formula	symmetry	case	theory	remark	result	experiment
α-NiS	P63/mmc	-	vdW-DF3-opt2	-	net magnetization 0.00 Bohr magnetons per atom	-
alpha-Ce₃Al	-	-	r2SCAN+D3	-	atomic volume 25.6 Å³/atom	volume 29.27 Å³/atom (diffraction)
orthorhombic CsPbBr₃	-	-	optB86b-vdW	it relaxed far from the starting structure	atomic volume 39.3 Å³/atom	volume 39.83 Å³/atom (diffraction)
green phase BaYb₂CuO₅	-	-	RPBE	-	theoretical bandgap energy 0.00 eV	-
ErPdSb	F-43m	-	GGA-PBEsol	-	lattice parameter a 6.463 Å	a = 6.472 Å (single crystal, single-crystal X-ray diffraction)
monoclinic Tl₂Te₃	No. 9	-	HSE06, corrected for spin-orbit coupling	-	theoretical bandgap energy 0.71 eV	Tl2Te3 (C2/c): band gap 0.7 eV
orthorhombic PtSi	No. 62	-	vdW-DF3-opt2	-	lattice parameter a 5.648 Å; b 3.619 Å; unit cell dimension c 5.957 Å	a = 5.577, b = 3.587, c = 5.916 Å (diffraction, on the paper's own axes)
hexagonal W₅B₂₁	No. 176	-	rev-vdW-DF2	-	atomic volume 8.5 Å³/atom	-
kagome CsTi₃Bi₅	-	-	RPBE	-	compression modulus 19 GPa	-
rock-salt MnO	-	-	r2SCAN+D4	-	atomic volume 10.7 Å³/atom	volume 10.99 Å³/atom (diffraction)
B2 TiRu	No. 221	-	GGA-PBE	-	atomic volume 14.6 Å³/atom	volume 14.42 Å³/atom (diffraction)
NaLiHSiB3O8	P21/c	-	HSE06+D3	-	atomic volume 9.7 Å³/atom	volume 9.90 Å³/atom (298 K, diffraction)
In	I4/mmm	-	LAK	from a calculation that gave no moduli	C11 42.3 GPa; C12 18.8 GPa; C13 23.1 GPa; C33 24.9 GPa; C44 -1.5 GPa; C66 7.6 GPa	C11 45.1 GPa (tetragonal, In type), C12 40.06 GPa (bct, single crystal, 300 K), C13 41.51 GPa (bct, single crystal, 300 K), C33 44.4 GPa (single crystal, 293 K), C44 6.55 GPa (single crystal, 293 K), C66 12 GPa (tetragonal, In type)
tetradymite-type Sb2Te2Se	R-3m	-	LAK	-	lattice parameter a 4.312 Å; unit cell dimension c 32.013 Å	a = 4.188, c = 29.937 Å (tetradymite type)
alpha-WB	-	-	r2SCAN0	-	atomic volume 10.2 Å³/atom	volume 10.27 Å³/atom (diffraction)
rutile TiO2	P42/mnm	-	revPBE	-	polycrystalline shear modulus G 107 GPa; isotropic modulus of elasticity E 271 GPa; polycrystalline Poisson's ratio ν 0.268; C11 243 GPa; C12 150 GPa; C13 140 GPa	shear modulus 115 GPa (rutile), Young's modulus 283 GPa (rutile, ceramic), Poisson's ratio 0.28 (296 K, purity 99.6%, sample density 4.01 g/cm3), C11 273 GPa (rutile, single crystal, 293 K), C12 177.96 GPa (rutile, single crystal, 298 K), C13 149 GPa (rutile, single crystal, 293 K)
AlB2-type ZrB₂	-	-	GGA-PBEsol	-	heat of formation -1.08 eV/atom	formation enthalpy -292.9 kJ/mol (298 K, vapour pressure)
MoPt2-type VPt₂	-	-	HSEsol	-	heat of formation -0.71 eV/atom	formation enthalpy -111.6 kJ/mol (direct synthesis calorimetry at 1473 K)
euclase (BeAlSiO₄(OH))	-	-	HSEsol	-	compression modulus 160 GPa	bulk modulus 159 GPa (euclase, single crystal, isothermal, pressure derivative assumed 4, static compression)
double perovskite Ba₂NiWO₆	-	-	RPBE	-	lattice parameter a 8.221 Å	a = 8.064 Å (diffraction)
pyrite-type NiS₂	No. 205	-	GGA-PBEsol	-	spin contribution to the Ni magnetic moment 0.00 Bohr magnetons	ordered moment 1.2 μB (pyrite, for Ni, antiferromagnetic moment)
orthorhombic HgSO₄	No. 31	-	RPBE	it relaxed far from the starting structure	atomic volume 18.3 Å³/atom	volume 12.59 Å³/atom (diffraction)
K2EuSiSe5	P21/c	-	PBE+D3	-	lattice parameter a 11.587 Å; b 9.733 Å; unit cell dimension c 8.763 Å; angle β between lattice vectors a and c 90.92 degrees	-
IrSb3	Im-3	on the r2SCAN structure	DD-RSH-CAM	-	theoretical smallest valence-to-conduction band separation at the same k-point 0.50 eV	-